When Si0.5Ge0.5 (diamond-type random alloy, Fd-3m) is measured, the highest zone-centre phonon is 490 cm⁻¹ (film, 300 K, Raman scattering).
Task: estimate the DFT (PBEsol) result for hexagonal ordered Si0.5Ge0.5 in P-6m2, No. 187 ((10-10) biaxial strain, ε∥ = +1.5%, ε⊥ = 0) (remark: without LO-TO splitting).
Answer: ω_max(Γ) 442 cm-1

Task: estimate the vdW-DF2 result for trigonal InSb4Se7 in P-3m1, No. 164.
Answer: calculated energy gap 0.0 eV

Q: What does OFR2 give for hexagonal TiPdGe in P-6m2, No. 187?
A: The density of states within about 0.2 eV of the Fermi energy is 0.494 states/eV per atom and the mean magnitude of the group velocity on the Fermi surface is 3.773 10⁵ m/s.

Q: What does LAK give for trigonal Zr2TiS4Se2 in P3m1, No. 156 (+3% uniaxial strain parallel to [11-20])?
A: The calculated smallest direct gap is 0.292 eV.

Q: What does r2SCAN meta-GGA give for Sr4ZnCdO6 in C2/m?
A: The calculated smallest direct gap is 1.254 eV.

Task: estimate the r²SCAN-L result for Al4N2AsSb in Pmm2.
Answer: density of states within about 0.2 eV of the Fermi energy 0.209 states/eV per atom

Task: estimate the HSE06+D3(BJ) result for NbW3S3Se5 in P3m1 (+2% biaxial strain in the (0001) plane, other dimensions held).
Answer: calculated energy gap 0.0 eV

Q: What does HSE06 hybrid DFT give for tetragonal CrCoPt2 in P4/mmm, No. 123 ((001) biaxial strain, ε∥ = +4.5%, ε⊥ = 0) (remark: doubtful: the cells may be in different spin or electronic states, so their differences needn't come from the stated change)?
A: The density of states within about 0.2 eV of the Fermi energy is 0.683 states/eV per atom, the spin polarization P close to the Fermi level is 7.14 %, the largest local spin magnetic moment μ_spin is 3.676 μ_B, the energy difference ΔE with respect to the unstrained lattice is 127.2 meV atom⁻¹ and the mean in-plane stress σ∥ (positive = tensile) is 13.34 GPa.

Q: What does r2SCAN meta-GGA give for Zr2FeIr2CoGa2 in P-4m2 (remark: doubtful; without LO-TO splitting)?
A: The ω_max(Γ) is 289 cm-1.

Task: estimate the PBE0 result for triclinic In2GaAl2BAs6 in P1, No. 1 (60% unlike-species pairs, P1 ordering) (remark: doubtful: it includes the strain energy of another functional's geometry).
Answer: energy relative to the Cm ordering with 30% unlike pairs -0.921 meV atom⁻¹

Q: What does r2SCAN meta-GGA give for orthorhombic Cu2HgSnS4 in Aem2, No. 39?
A: The cell volume per atom is 22 Å³/atom.

Q: What does HSE06 hybrid DFT give for LaNiAs2 in P4/nmm?
A: The density of states within about 0.2 eV of the Fermi energy is 0.533 states/eV per atom.

Task: estimate the PET-OMat-S (machine-learned potential) result for orthorhombic Ca8Zn6CdIn in Cmmm, No. 65.
Answer: cell volume per atom 26 Å³/atom

Task: estimate the HSEsol result for Mn9Cd3CN2 in P-3m1.
Answer: largest local spin magnetic moment μ_spin 3.633 μ_B

Task: estimate the DFT (PBEsol) result for orthorhombic Na2HgSnS2Te2 in Fmm2, No. 42 (+0.5% uniaxial strain parallel to [001]).
Answer: calculated energy gap 0.0 eV

Task: estimate the MACE-MPA-0+D3(BJ) (machine-learned potential) result for monoclinic Zr2SOH2Br2 in Pm, No. 6.
Answer: enthalpy of formation -1.6 eV atom⁻¹